formula  space group  case  measured  theory  remark  result
AgSnBi  I4mm  (100) face, 8.4 Å thick  -  r2SCAN+D3(BJ)-ATM  -  work function 4.15 eV
C15 TiCr$_{2}$  -  In at the Cr position, on 1 of 16 sublattice sites  -  PBEsol  -  density of states within about 0.4 eV of the Fermi energy 0.866 states/eV per atom
L21 HfAu$_{2}$In  -  Sn at the In position, on 1 of 8 sublattice sites  -  PBEsol  -  density of states within about 0.4 eV of the Fermi energy 0.344 states/eV per atom
NiAsS  Pca2$_{1}$  -  -  HSE12s  -  calculated band gap E$_{g}$ 0.00 eV
chalcopyrite ZnSnP2  I-42d  Si substituting for P, 1 in 16  undoped ZnSnP2 (I-42d): band gap 1.45 eV (298 K)  HSE06  doubtful: the moment doesn't fit the electron count, so bands are partly filled on this k-mesh  calculated width of the largest electronic gap close to E$_{F}$ 1.028 eV; calculated HOMO-LUMO gap 0.000 eV; total magnetic moment per cell 0.750 Bohr magnetons; largest local magnetic moment (spin contribution) 0.130 Bohr magnetons
Pb$_{2}$Sn$_{3}$HgS$_{6}$  P1  neutral Hg-on-Pb antisite defect (site 2 of 2), 36-atom supercell, elemental reference states  -  LDA  doubtful: it includes the strain energy of another functional's geometry  energy of formation 0.94 eV
BaSr$_{2}$O  Fd$\bar{3}$m  neutral Sr-site vacancy, 32-atom supercell, elemental reference states  -  HSE06  doubtful: it includes the strain energy of another functional's geometry  energy of formation -0.30 eV
La3Rh2In3  P-62m  (10-10) surface, 13.2 Å film  -  PBEsol  -  work function 2.66 eV
WRu2Ni2  Fmm2  -  -  r²SCAN  -  volume per atom 12.8 Å3/atom
K$_{8}$CoCuP$_{4}$  P2/m  -  -  MACE-MPA-0 (machine-learned potential)  -  G$_{Hill}$ 8.23 GPa; aggregate Young's modulus Y (VRH) 21.20 GPa; highest zone-center phonon frequency of the computed cell 427.8 cm^-1; mixing energy relative to K$_{4}$CuP$_{2}$ and K$_{4}$CoP$_{2}$ in the R$\bar{3}$m structure 4.551 meV atom⁻¹; isotropic Poisson ratio (VRH) 0.288; polycrystalline P-wave velocity 3.752 km/s
Sc$_{2}$Rh$_{5}$P$_{2}$  P4/mmm  neutral B at an interstitial site, 36-atom supercell, elemental reference states  -  PBEsol  doubtful  energy of formation 0.77 eV
Pt$_{4}$S$_{4}$Se$_{3}$Te  Pm  neutral Pt-site vacancy (site 3 of 4), 24-atom supercell, elemental reference states  -  vdW-DF2  doubtful: it includes the strain energy of another functional's geometry  energy of formation 1.64 eV
Sc$_{3}$CAs  Cmcm  neutral As-site vacancy, cell size N$_{atoms}$ = 30  -  rMS-RPBEl  -  density of states within about 0.4 eV of the Fermi energy 0.758 states/eV per atom
YAgS$_{2}$  P2/m  -  -  LDA  -  m$_{h}$* (harmonic average over directions) 0.374 m₀
L12 Fe$_{3}$Ga  -  Cu at the Ga position, on 1 of 8 sublattice sites  -  MACE-MPA-0 (machine-learned potential)  -  ΔE$_{sub}$ 0.88 eV
Cu2HgSnTe4  I-42m  Rh substituting for Sn, 1 in 4  -  PBEsol  -  ΔE$_{sub}$ 0.82 eV
SnGaF$_{5}$  C2/c  Au at the Sn position, on 1 of 4 sublattice sites  -  PBEsol  -  ΔE$_{sub}$ 5.03 eV
zircon-type ScVO$_{4}$  -  -  optical gap 3.49 eV (77 K, lowest band of the luminescence excitation spectrum)  r2SCAN+SOC  -  calculated width of the largest electronic gap close to E$_{F}$ 3.017 eV; calculated HOMO-LUMO gap 3.017 eV
moissanite-6H (SiC)  -  Mo at the Si position (site 3 of 3), on 1 of 24 sublattice sites  -  HSE06  -  calculated HOMO-LUMO gap 1.246 eV; total magnetic moment per cell 2 Bohr magnetons; largest local magnetic moment (spin contribution) 1.593 Bohr magnetons
NiAu$_{4}$Ag  P4/mmm  (110) face, 8.1 Å thick  -  LDA  -  work function 5.13 eV
BaYCuNiO$_{5}$  P4mm  -  -  r²SCAN  -  unit cell dimension a 3.837 angstrom; c-axis length 7.419 angstrom
TiIrP  Pnma  neutral P-on-Ti antisite defect, cell size N$_{atoms}$ = 24  -  HSE06  -  density of states within about 0.4 eV of the Fermi energy 0.235 states/eV per atom
WOBr$_{2}$I$_{2}$  C2/m  Se at the Br position, on 1 of 10 sublattice sites  -  N12  -  density of states within about 0.4 eV of the Fermi energy 0.346 states/eV per atom
InGa$_{2}$Al$_{2}$Sb$_{5}$  Cm  (010) face, 8.8 Å thick  -  optPBE-vdW  -  electron affinity (EA) 4.08 eV
FeBi2F8  C2/m  (010) surface, 11.0 Å film  -  r2SCAN+rVV10  -  net magnetization 0.36 μB per atom
SnGe$_{6}$STe$_{6}$  Cm  neutral Ge-site vacancy (site 5 of 6), 42-atom supercell, elemental reference states  -  LDA  doubtful: it includes the strain energy of another functional's geometry  energy of formation 0.86 eV
Ca$_{3}$Pd$_{2}$Au$_{7}$  C2/m  (100) face, 13.5 Å thick  -  MS0  -  calculated band gap E$_{g}$ 0.00 eV
CaIr2SiGe  I4mm  (100) surface, 6.2 Å film  -  r²SCAN  -  surface energy γ 1.80 J m⁻²
Y$_{2}$Cr$_{2}$C$_{3}$  C2/m  (010) face, 6.7 Å thick  -  rMS-RPBEl  -  density of states within about 0.2 eV of the Fermi energy 0.580 states/eV per atom
tetragonal SrHfO3  I4/mcm  In substituting for Sr, 1 in 8  -  TM  doubtful: it includes the strain energy of another functional's geometry  ΔE$_{sub}$ 5.37 eV
ordered SiS$_{0.5}$Se$_{1.5}$  C2/m  -  -  HSE06+D3  -  calculated band gap E$_{g}$ 3.11 eV
Co$_{3}$Si  -  thin film exposing the (100) face, ca. 8 Å thick  -  PBEsol  -  density of states within about 0.2 eV of the Fermi energy 1.176 states/eV per atom; spin polarization near the Fermi level -56.10 %; largest local magnetic moment (spin contribution) 1.340 Bohr magnetons